Computed values

MgLiP in P-62m, (10-10) surface, 11.3 Å film / HSE06@PBE / ionization energy 4.2 eV
Pb2Si2GeC3 in Fmm2 / PBE (remark: doubtful: it includes the strain energy of another functional's geometry) / formation energy 0.8 eV per atom
hexagonal trilithium phosphide in P6_3/mmc, (11-20) slab, 4.2 Å thick layer / PBE+D3 (remark: doubtful: it includes the strain energy of another functional's geometry) / surface energy 0.8 J/m²
pyrite-type platinum diphosphide in Pa-3, (001) slab, 11.4 Å thick layer / HSE06@PBE (remark: doubtful: the step to a band edge, which was taken from another method's bands, may not hold here) / calculated smallest direct gap 0.392 eV
FeB-type titanium monoboride, (001) slab, 6.7 Å thick layer / PBE / work function 3.6 eV
PbF2, (001) film, about 8 Å thick, with Sr for the outermost Pb / HSE06 / calculated band gap 5.9 eV
cadmium tin diarsenide (CdSnAs2) in R-3m, (11-20) slab, 6.0 Å thick layer / r2SCAN / work function 4.6 eV
CdZnSe2 (cadmium zinc selenide) in Pmc2_1, (010) slab, 21.6 Å thick layer / PET-OMat-S+D3(BJ) (machine-learned potential) / surface energy 0.5 J/m²
bismuth selenide iodide (BiSeI) in Pnma, (010) slab, 4.2 Å thick layer / PBE / mean distance to the nearest neighbour 2.750 Å / distance between the film's outermost nuclei 3.010 Å / shortest distance between two atoms 2.653 Å
magnesium germanium nitride (MgGeN2) in P3m1, (11-20) slab, 11.2 Å thick layer / HSE06 / electron affinity 3.7 eV
B11 TiCu, (001) slab, 17.8 Å thick layer / PBE / density of states within about 0.2 eV of the Fermi level 0.960 states/eV per atom
Co2C in Pnnm / PET-OMat-S (machine-learned potential) / volume 9 Å³ per atom; vs experiment: volume = 9.38 Å³/atom (diffraction)
orthorhombic palladium diselenide, (100) slab, 6.3 Å thick layer / r2SCAN / work function 5.3 eV; vs experiment: PdSe2 (puckered pentagonal layered, Pbca): work function = 4.88 eV (film, 20 layers, Kelvin probe force microscopy)
Sc2In2Al3GaN8 in C2/m / PET-MAD-S 1.6 (machine-learned potential) / shear modulus (Hill average) 141.3 GPa / Young's modulus (Hill average) 351.9 GPa / highest zone-centre vibration of the computed cell 694.7 cm⁻¹ / energy of mixing from ScInAl2N4 and ScInGa2N4 in the Imma structure 3.503 meV/atom / Poisson's ratio (Hill average) 0.245 / longitudinal speed of sound in a polycrystal 8.398 km/s
Cd3SSeTe in Imm2, neutral Cd vacancy (next to 2 S and 2 Se), 30-atom cell / LDA (remark: doubtful) / net spin moment of the cell 0.000 μB / largest spin moment on one atom 0.000 μB
Fe-Ga-Al compound Fe2Ga3Al3 in P2/m, neutral V_Ga center (site 1 of 3), periodic cell with 32 atoms / PBE (remark: doubtful: the moment doesn't fit the electron count, so bands are partly filled on this k-mesh) / net spin moment of the cell 2.88 μB / largest spin moment on one atom 1.137 μB
Mo3InSe3 in P63/m / PBE / calculated band gap 0.0 eV; vs experiment: band gap = 0 eV (a metal, no gap)
Mg2Zn2Br3Cl5 in P1 / PBE+D3(BJ) / energy of mixing from MgZnCl4 and MgZnBr4 in the C2/m structure 7.809 meV/atom
In2AlN3 (indium aluminum nitride) in P3m1 / HSE06 / calculated widest gap near the Fermi level 1.381 eV / calculated gap between filled and empty levels 1.381 eV
LaH2F in P6/mmm, (11-20) slab, 4.1 Å thick layer / PBE+D3(BJ) / calculated band gap 3.2 eV
Al3InN4 (aluminum indium nitride) in P-43m, Cd_In center, 1 out of 4 / PBE / net spin moment of the cell 0.999 μB / largest spin moment on one atom 0.112 μB
elemental rubidium (Rb) in Im-3m, Ba_Rb center, 1 out of 32 / PBE+D3(BJ) (remark: doubtful: it includes the strain energy of another functional's geometry) / substitution energy 0.6 eV
ZrTiFe2H2 (zirconium titanium iron hydride) in Amm2, (010) slab, 9.0 Å thick layer / MACE-MPA-0 (machine-learned potential) / surface energy 1.8 J/m²
strontium nitride fluoride (Sr2NF) in R-3m, (11-20) slab, 5.7 Å thick layer / AM05 (remark: doubtful: it includes the strain energy of another functional's geometry) / surface energy 1.2 J/m²